First-principles data

BiCrCl6 in C2, spins parallel by SOGGA → net magnetization 0.38 Bohr magnetons per atom
calcium cobalt copper boride (CaCo3CuB) in #191, biaxial ε∥ = -1.5%, (0001) plane by DFT (r2SCAN) → net magnetization 0.46 Bohr magnetons per atom
intermetallic FeCo2In in #123 by DFT (r2SCAN) → net magnetization 1.34 Bohr magnetons per atom
barium iron oxide (Ba2Fe2O5) in #123 by DFT (r2SCAN) (remark: not the ground state) → net magnetization 1.05 Bohr magnetons per atom
Ca2Co2O5 in P4/mmm by hybrid DFT (HSE06) (remark: not the ground state; doubtful) → net magnetization 0.44 Bohr magnetons per atom
MnRhAsO in #59, spiral magnetic structure, 90° turn angle by hybrid DFT (HSE06) → net magnetization 0.00 Bohr magnetons per atom
plutonium selenide (PuSe2) in #129, biaxial ε∥ = +0.5%, (001) plane by hybrid DFT (HSE06) → net magnetization 1.66 Bohr magnetons per atom
MnFe2PtNi2 in P4mm, +2% biaxial strain in the (001) plane by DFT (r2SCAN) (remark: doubtful) → net magnetization 0.00 Bohr magnetons per atom
intermetallic Pt4NiCu3 in #123, [100] axis strained uniaxially by -1.5% by DFT (r2SCAN) → net magnetization 0.23 Bohr magnetons per atom
iron aluminum silicide (Fe3Al2Si) in #164 by DFT (r2SCAN) (remark: doubtful: the cells may be in different spin or electronic states, so their differences needn't come from the stated change) → net magnetization 0.18 Bohr magnetons per atom
intermetallic PtFeNi4 in #47 by MS-PBEl → net magnetization 1.01 Bohr magnetons per atom
intermetallic FeNi in #166 by DFT (r2SCAN) → net magnetization 1.73 Bohr magnetons per atom [experimental value: Fe0.5Ni0.5 (alloy, Fm-3m): saturation moment per atom 1.65 μB (magnetisation)]